Simulation summary

With DFT-PBEsol, we obtain for the (100) surface of LaAu2Ag2 (I4/mmm) (6.0 Å film) a specific surface energy of 1.15 J/m2. With DFT-PBEsol, we obtain for monoclinic Rb2Cu2Mn2Te3S (C2, No. 5) (remark: not the ground state) a volume per atom of 26.1 A^3/atom. Calculations on tetragonal Ti2PdCu2 (1 1 0) (P4/nmm, No. 129) (6.7-Å-thick slab) with DFT-PBEsol yield a density of states N(E) averaged over approximately E_F ± 0.2 eV of 0.835 states/eV per atom. Calculations on tetragonal Hf2Ti2BiSb (I4mm, No. 107) with SevenNet-0 (machine-learned potential) yield a G_VRH of 19.16 GPa, an E_Hill of 54.42 GPa, a C11 of 109.5 GPa, a C12 of 104.0 GPa, a C13 of 113.6 GPa and a C33 of 200.4 GPa. Calculations on tetragonal Sc2PtSn (P4/mmm, No. 123) with PET-OMAD-S (machine-learned potential) yield a lowest zone-centre optic mode frequency (negative when imaginary) of 70.35 1/cm. Calculations on orthorhombic Ca3Mg2In2 (1 0 0) (Immm, No. 71) (9.3-Å-thick slab) with SevenNet-0 (machine-learned potential) yield a specific surface energy of 0.44 J/m2. Calculations on the (100) surface of Pt6Ag5 (C2/m) (14.7 Å film) with DFT-r2SCAN yield a WF of 5.26 eV. Calculations on Y2Sc2BiTe3 (Cmmm) with AM05 (remark: doubtful: it includes the strain energy of another functional's geometry) yield a ΔE_f of -1.10 eV per atom. With HSE12, we obtain for the (010) surface of La3In2Ga2 (C2/m) (6.2 Å film) a WF of 3.26 eV. With HSE06+D3(BJ), we obtain for neutral interstitial bromine (Br_i) in orthorhombic WCl3Br (Immm, No. 71) (cell size N_atoms = 30) (remark: doubtful) a computed widest band gap in the vicinity of the Fermi level of 0.787 eV. With MACE-MPA-0 (machine-learned potential), we obtain for tetragonal Sc4AsSe4 (I4/m, No. 87) a ΔE_f of -1.59 eV per atom. Calculations on titanium-site zirconium (ZrTi) in tetragonal K2CdTiO4 (I-4, No. 82) (1-in-4 replacement) with DFT-HSE06 yield a computed widest band gap in the vicinity of the Fermi level of 4.398 eV and a computed energy of the lowest unoccupied state relative to the highest occupied state of 4.398 eV. Calculations on monoclinic CuNiO2 (1 0 0) (C2/m, No. 12) (4.8-Å-thick slab) with DFT-r2SCAN (remark: doubtful) yield a VBM depth below vacuum of 5.08 eV. As measured, bulk CdBr2 (R-3m) has an optical gap of 4.96 eV (lowest exciton absorption band). With HSE06@PBE, we obtain for a two-dimensional (2D) nanosheet of CdCl2-type cadmium bromide (layer number N = 1) a computed lowest direct band-gap energy E_dir of 4.424 eV. With DFT-PBEsol, we obtain for Pb4Sb2O (I4mm) a density of states N(E) averaged over approximately E_F ± 0.4 eV of 0.240 states/eV per atom. With DFT-HSE06, we obtain for monoclinic NbSnPb (Cc, No. 9) a computed band-gap energy of 0.00 eV. Calculations on orthorhombic Al6AsSb5 (Pmm2, No. 25) with DFT-r2SCAN yield an a of 4.312 Å, a lattice constant b of 12.95 Å and a c-axis lattice parameter of 6.079 Å. Calculations on a neutral Cd vacancy (site 3 of 7) in Cd7HgS4Se4 (P1) (32-atom cell) with DFT-r2SCAN yield a computed widest band gap in the vicinity of the Fermi level of 1.152 eV and a computed energy of the lowest unoccupied state relative to the highest occupied state of 0.000 eV. Calculations on the (11-20) surface of NaRhSe2 (R-3m) (7.6 Å film) with DFT-PBEsol yield a conduction band minimum below the vacuum level of 4.20 eV. With DFT-r2SCAN, we obtain for monoclinic Ag4Zn2Ga5 (1 0 0) (C2/m, No. 12) (9.5-Å-thick slab) a mean nearest-neighbor separation of 2.591 Å, a z_max − z_min of the slab's atomic positions of 7.815 Å and a closest atom–atom distance of 2.502 Å. Calculations on cubic Cd4LaGd3Pd8 (Pm-3m, No. 221) with DFT-PBEsol yield a magnetization M of 1.34 μB per atom. Calculations on a neutral Fr interstitial in FrAgS (Cmcm) (24-atom cell, from the pure elements) with DFT-r2SCAN yield a formation energy of 2.36 eV. With DFT-PBEsol, we obtain for cadmium-site indium (InCd) in tetragonal CdBi2 (I4122, No. 98) (1-in-8 replacement) a density of states N(E) averaged over approximately E_F ± 0.4 eV of 0.219 states/eV per atom. With SevenNet-0 (machine-learned potential), we obtain for tetragonal CaCo4In6 (0 0 1) (I-42m, No. 121) (4.8-Å-thick slab) a specific surface energy of 0.88 J/m2. Calculations on tetragonal Ag2AlBO4 (1 0 0) (I-4, No. 82) (4.8-Å-thick slab) with DFT-PBEsol yield a computed band-gap energy of 1.81 eV. With BLYP, we obtain for FeRu4Co4Ni (P4/m) a density of states N(E) averaged over approximately E_F ± 0.4 eV of 1.355 states/eV per atom, a spin polarization near the Fermi level of -13.24 % and a maximum site-projected spin moment of 2.635 μB. Calculations on Pt2AuAg3 (P-3m1) with DFT-HSE06 yield a density of states N(E) averaged over approximately E_F ± 0.4 eV of 0.289 states/eV per atom. With HISS, we obtain for Bi substituting for Ge (4-fold site) in Ba2Cu4SnGe3 (C222) (1 in 9) a density of states N(E) averaged over approximately E_F ± 0.4 eV of 0.415 states/eV per atom. With DFT-r2SCAN, we obtain for Y substituting for Hf (next to 9 Hf, 1 Mo and 4 Pd) in Hf4MoPd (P4/mmm) (1 in 16) a substitutional energy of 0.31 eV. With DFT-PBEsol, we obtain for Ga4Ta3NbO16 (C2) (remark: doubtful) a direction-averaged hole mass m_h (harmonic mean) of 2.082 m0. Calculations on the (001) surface of PdAu2In6 (Immm) (13.7 Å film) with SG4 (remark: doubtful: it includes the strain energy of another functional's geometry) yield a specific surface energy of 0.81 J/m2. Calculations on a neutral tantalum vacancy defect (VTa) in monoclinic TaMo4Si3 (C2/c, No. 15) (32-atom cell, μ_i = μ_i(pure element)) with DFT-HSE06 (remark: doubtful: it includes the strain energy of another functional's geometry) yield a formation energy of 1.64 eV.